formula	symmetry	case	method	remark	result	lab value
C15 TaV2	Fd-3m	-	PBEsol	-	a-axis lattice constant 7.052 angstrom	a = 7.16 Å (MgCu2 type, neutron diffraction)
ordered W0.5Mo0.5GeSi	Amm2	Hf_W defect, 16.7% Hf doping	PBE	-	a-axis lattice constant 4.660 angstrom; b-axis length 4.666 angstrom; unit cell dimension c 8.121 angstrom; ⟨dNN⟩ (dopant site, 10-fold coordination) 2.731 angstrom; change in cell volume per atom 1.438 %	-
ordered In0.625Al0.375P0.5As0.5	P1	Sn_In defect (site 2 of 5), 1 of 10 replaced	PBEsol	-	a-axis lattice constant 4.118 angstrom; b-axis length 9.197 angstrom; unit cell dimension c 10.93 angstrom; ⟨dNN⟩ (dopant site, 4-fold coordination) 2.598 angstrom; change in cell volume per atom 0.422 %	-
InGaAlAs3	P3m1	-	r²SCAN	-	a-axis lattice constant 4.110 angstrom; unit cell dimension c 10.10 angstrom; volumetric mass density 4.902 g/cm³; average nearest-neighbour interatomic distance 2.481 angstrom; closest atom–atom distance 2.441 angstrom	-
L12 Pt3In	-	Cd_In defect, 1 of 8 replaced	PBEsol	-	a-axis lattice constant 3.987 angstrom; ⟨dNN⟩ (dopant site, 12-fold coordination) 2.825 angstrom; change in cell volume per atom -0.096 %	-
RuRhAl2	P4/mmm	Au_Rh defect, 12.5% Au doping	r²SCAN	-	a-axis lattice constant 4.206 angstrom; unit cell dimension c 3.009 angstrom; ⟨dNN⟩ (dopant site, 8-fold coordination) 2.660 angstrom; change in cell volume per atom 0.864 %	-
ZrSnS4	Imma	Se_S defect (next to 1 Sn and 2 Zr), 1 of 16 replaced	LDA	-	a-axis lattice constant 7.200 angstrom; b-axis length 7.137 angstrom; unit cell dimension c 10.43 angstrom; ⟨dNN⟩ (dopant site, 3-fold coordination) 2.699 angstrom; change in cell volume per atom 0.564 %	-
In3AlN4	Pm	-	PBE	-	a-axis lattice constant 5.602 angstrom; b-axis length 3.444 angstrom; unit cell dimension c 6.012 angstrom; volumetric mass density 6.119 g/cm³; average nearest-neighbour interatomic distance 2.038 angstrom; avg. distance from Al to its 4 NNs 1.960 angstrom	-
Li2AuGa	F-43m	Mn_Li defect (next to 4 Ga and 4 Li), 1 of 16 replaced	PBEsol	-	a-axis lattice constant 6.162 angstrom; ⟨dNN⟩ (dopant site, 8-fold coordination) 2.681 angstrom; change in cell volume per atom -0.489 %	-
MnFe3	P4/mmm	under +1% of biaxial strain in the (001) plane	PBEsol	doubtful	a-axis lattice constant 3.450 angstrom; unit cell dimension c 3.377 angstrom	-
ScAuGe	P63mc	-	PBE	-	a-axis lattice constant 4.365 angstrom; unit cell dimension c 6.905 angstrom	a = 4.308 Å (Guinier powder X-ray diffraction)
ordered AlP0.5As0.5	P3m1	-	PBEsol	-	a-axis lattice constant 3.937 angstrom; unit cell dimension c 6.468 angstrom	-
VRuSi	F-43m	-	PBEsol	-	a-axis lattice constant 5.659 angstrom; volumetric mass density 6.600 g/cm³; average nearest-neighbour interatomic distance 2.450 angstrom; closest atom–atom distance 2.450 angstrom	-
rock-salt lead(II) sulfide	-	-	PBE	-	a-axis lattice constant 6.005 angstrom; volumetric mass density 7.339 g/cm³; average nearest-neighbour interatomic distance 3.003 angstrom; avg. distance from S to its 6 NNs 3.003 angstrom	a = 5.936 Å (galena), density 7.5 g/cm³ (cubic, 299 K)
boron arsenide	Fmm2	-	rVV10	-	a-axis lattice constant 3.414 angstrom; b-axis length 7.737 angstrom; unit cell dimension c 5.897 angstrom; volumetric mass density 3.656 g/cm³; average nearest-neighbour interatomic distance 1.967 angstrom; average spacing between adjacent layers 3.868 angstrom	BAs (F-43m): density 5.22 g/cm³
HfSnS3Se	Cm	-	PBE+D3(BJ)	-	a-axis lattice constant 13.21 angstrom; b-axis length 3.667 angstrom; unit cell dimension c 6.447 angstrom; volumetric mass density 5.663 g/cm³; average nearest-neighbour interatomic distance 2.574 angstrom; ∠(a, c) of the conventional cell 117.5 °	-
ordered GaTe0.5Se0.5	P3m1	-	PBE+D3(BJ)	-	a-axis lattice constant 3.943 angstrom; unit cell dimension c 16.15 angstrom	-
ordered Sn0.2Si0.8C	R3m	B_C defect (site 5 of 5), 6.67% B doping	PBEsol	-	a-axis lattice constant 3.182 angstrom; unit cell dimension c 39.53 angstrom; ⟨dNN⟩ (dopant site, 4-fold coordination) 1.970 angstrom; change in cell volume per atom 1.363 %	-
GeSi2	C2/m	P_Si defect (site 3 of 4), 1 of 16 replaced	PBEsol	-	a-axis lattice constant 20.09 angstrom; b-axis length 3.903 angstrom; unit cell dimension c 6.755 angstrom; ⟨dNN⟩ (dopant site, 4-fold coordination) 2.364 angstrom; change in cell volume per atom -0.920 %	-
rhombohedral antimony triiodide	R-3	-	PBE+D3(BJ)	-	a-axis lattice constant 7.390 angstrom; unit cell dimension c 20.48 angstrom; volumetric mass density 5.169 g/cm³; average nearest-neighbour interatomic distance 3.018 angstrom; avg. distance from Sb to its 6 NNs 3.034 angstrom	a = 7.5, c = 20.93 Å (DO5), density 4.85 g/cm³ (hexagonal, 297 K)
tantala	Cmmm	N_O defect (site 3 of 3), biaxial ε∥ = +1.5% on (001), doping level 1/20	PBE	-	a-axis lattice constant 3.929 angstrom; b-axis length 13.35 angstrom; unit cell dimension c 3.886 angstrom; ⟨dNN⟩ (dopant site, 2-fold coordination) 1.973 angstrom; change in cell volume per atom 0.184 %	-
tantalum monocarbide	-	(001) surface slab, film thickness ~9 Å	PBEsol	-	a-axis lattice constant 3.142 angstrom; average nearest-neighbour interatomic distance 2.126 angstrom; vertical distance between the top and bottom atoms 6.769 angstrom	-
rock-salt LiBr	Fm-3m	S substituting for Br, 1 in 16	PBEsol	-	a-axis lattice constant 5.389 angstrom; ⟨dNN⟩ (dopant site, 6-fold coordination) 2.557 angstrom; change in cell volume per atom -1.174 %	-
Fe3Co4Ni5	Pm	-	PBEsol	-	a-axis lattice constant 4.922 angstrom; b-axis length 3.488 angstrom; unit cell dimension c 7.776 angstrom; ∠(a, c) of the conventional cell 108.4 °	-
CdNiTiTe4	R3m	-	rev-vdW-DF2	-	a-axis lattice constant 3.808 angstrom; unit cell dimension c 41.29 angstrom; volumetric mass density 7.005 g/cm³; average nearest-neighbour interatomic distance 2.744 angstrom; average spacing between adjacent layers 13.76 angstrom	-
HfZr2MoB8	Pmmm	Ta substituting for Zr (site 2 of 2), 25% Ta	PBEsol	-	a-axis lattice constant 3.120 angstrom; b-axis length 5.382 angstrom; unit cell dimension c 6.755 angstrom; ⟨dNN⟩ (dopant site, 12-fold coordination) 2.484 angstrom; change in cell volume per atom -1.407 %	-
niobium monocarbide	I4/mmm	biaxially strained by -0.8% in the (001) plane	PBEsol	-	a-axis lattice constant 3.116 angstrom; unit cell dimension c 4.462 angstrom	-
A15 Nb3Ge	Pm-3n	Sb substituting for Ge, 12.5% Sb	PBEsol	-	a-axis lattice constant 5.121 angstrom; ⟨dNN⟩ (dopant site, 12-fold coordination) 2.916 angstrom; change in cell volume per atom 1.056 %	-
ordered Sn0.375Si0.125Ge0.5	P-43m	Al_Sn defect, 1 of 12 replaced	LDA	-	a-axis lattice constant 5.891 angstrom; ⟨dNN⟩ (dopant site, 4-fold coordination) 2.464 angstrom; change in cell volume per atom -1.240 %	-
Ge5Si	P3m1	Al_Si defect, 1 of 4 replaced	PBE	-	a-axis lattice constant 4.048 angstrom; unit cell dimension c 9.930 angstrom; ⟨dNN⟩ (dopant site, 4-fold coordination) 2.488 angstrom; change in cell volume per atom 0.936 %	-
TiNbAlC	P-6m2	Sn_Al defect (next to 6 Al and 6 Ti), 12.5% Sn doping	PBEsol	-	a-axis lattice constant 3.059 angstrom; unit cell dimension c 13.83 angstrom; ⟨dNN⟩ (dopant site, 12-fold coordination) 2.973 angstrom; change in cell volume per atom 0.811 %	-
ordered PbSnS1.5Se0.5	R3m	-	r²SCAN	-	a-axis lattice constant 4.198 angstrom; unit cell dimension c 41.69 angstrom	-